First-principles data

| formula | space group | system | functional | remark | result | lab value |
|---|---|---|---|---|---|---|
| K4 O12 V2 Zr3 | P-3m1 | - | PBE+U | - | heat of formation -2.90 eV per atom | - |
| As1 P1 Sn1 Zn1 | I2<sub>1</sub>2<sub>1</sub>2<sub>1</sub> | (001) in-plane biaxial strain of -1% | PBEsol | - | calculated energy gap 0.21 eV | - |
| Al1 As3 Ga2 | P3m1 | P3m1 ordering, 33% unlike pairs | GFN1-xTB (tight binding) | - | energy per atom referenced to the P3m1-ordered phase with 17% unlike pairs -8.268 meV per atom | - |
| 3C-SiC | - | (001) biaxial strain, ε<sub>∥</sub> = +1.5%, ε<sub>⊥</sub> = 0 | EDIP (force field) | without LO-TO splitting | ω<sub>max</sub>(Γ) 1095 cm-1 | unstrained SiC (3C (zinc blende), F-43m): highest zone-centre phonon 797.5 cm⁻¹ (292 K, FTIR reflectance) |
| Br3 Cs1 Pb1 | I4/mcm | - | r2SCAN | - | calculated energy gap 2.18 eV | - |
| zinc-blende HfC | F-43m | - | PET-OMAD-S (machine-learned potential) | - | bulk modulus 158 GPa | HfC (Fm-3m): bulk modulus 241 GPa (298 K) |
| TiMo2ReS8 | P3m1 | - | PBE+D3(BJ) | - | heat of formation -0.91 eV per atom | - |
| C1 Hf6 N3 | Pm | (100) in-plane biaxial strain of -1.5% | r2SCAN | - | unit cell dimension a 5.611 Å; cell parameter along the b axis 3.173 Å; unit-cell edge length c 7.879 Å; theoretical density 13.68 g/cm3; mean NN distance 2.240 Å; distance from hafnium to the closest atom in its first coordination shell 2.233 Å | - |
| Hf1 Mo1 N2 | P-3m1 | - | MACE-MPA-0 (machine-learned potential) | - | elastic constant C<sub>44</sub> 126.9 GPa; ν<sub>VRH</sub> 0.306; longitudinal wave velocity of the polycrystalline aggregate 6.099 km/s; v<sub>t</sub> (polycrystal) 3.226 km/s; Debye temperature (elastic) 478.8 K | - |
| Ag3 Pd1 | I4/mmm | uniaxial [001] strain of +1.5% | PET-OMat-S (machine-learned potential) | - | lowest q = 0 optical phonon frequency ν<sub>opt</sub> (minus sign if imaginary) 111.1 cm-1 | - |
| In1 Ni2 Sb1 | P2<sub>1</sub> | - | MACE-MPA-0 (machine-learned potential) | doubtful: it relaxed to a cell whose proportions differ from the given one's by over 8%; without LO-TO splitting | ω<sub>max</sub>(Γ) 194 cm-1 | - |
| Mg13 Ni4 Pb4 Tm2 | I-42m | - | PBE | - | heat of formation -0.06 eV per atom | - |
| C2 Nb1 Si1 | P6<sub>3</sub>mc | - | PBE | - | heat of formation 0.10 eV per atom | - |
| CdZn3O4 | Amm2 | +1% biaxial strain in the (001) plane | PBE | - | energy relative to the unstrained structure 0.551 meV per atom; mean in-plane stress σ<sub>∥</sub> (positive = tensile) 0.784 GPa | - |
| Cr8 Mg3 Mn1 O16 | Cm | - | PBE+U | - | heat of formation -2.56 eV per atom | - |
| W2Re2S4TeSe3 | Pm | - | PBE+D3(BJ) | - | electronic density of states near the Fermi level (within about 0.4 eV) 0.392 states/eV per atom | - |
| Be1 Mg2 Te6 Zn3 | P3m1 | - | PET-MAD-S 1.6 (machine-learned potential) | - | heat of formation -0.70 eV per atom | - |
| ordered Sn<sub>0.5</sub>Ge<sub>0.5</sub>Te | - | two-dimensional crystal, biaxially strained in plane by +2% | HSE06 | doubtful | ionization potential (IP) 4.35 eV | - |
| WTe2 | - | sheet | PBEsol | - | heat of formation -0.09 eV per atom | - |
| Na2Mn2AsSb | P4mm | - | LDA | doubtful: it includes the strain energy of another functional's geometry | heat of formation -0.25 eV per atom | - |
| CdHgSe2 | P-4m2 | at 3 GPa | PBEsol | - | volume per atom 27.7 Å3/atom | - |
| Se1 Zn1 | P6<sub>3</sub>mc | at the lattice parameters of ZnS | PBE | without LO-TO splitting | ω<sub>max</sub>(Γ) 263 cm-1 | unstrained Se1 Zn1 (zinc blende, F-43m): highest zone-centre phonon 205 cm⁻¹ (powder, 300 K, Raman scattering) |
| Pb3Si | R3m | - | MACE-MPA-0 (machine-learned potential) | - | bulk modulus 35 GPa | - |
| Mn5NiP4 | Cmc21 | - | PBE | - | maximum atom-resolved spin moment 2.310 Bohr magnetons | - |